[PBE] cubic HfIr3 (Pm-3m, cubic): density ρ = 20.07 g/cm^3, average nearest-neighbour interatomic distance = 2.806 Å, a = 3.968 Å, average distance from the Hf site to its 12 nearest neighbors = 2.806 Å; vs experiment: a = 3.935 Å (diffraction)
[PBE] orthorhombic Ti2W2C3N (Fmm2, orthorhombic): density ρ = 10.11 g/cm^3, average nearest-neighbour interatomic distance = 2.167 Å, a = 5.597 Å, unit-cell edge length b = 5.868 Å, c = 10.27 Å, average distance from the Ti site to its 6 nearest neighbors = 2.227 Å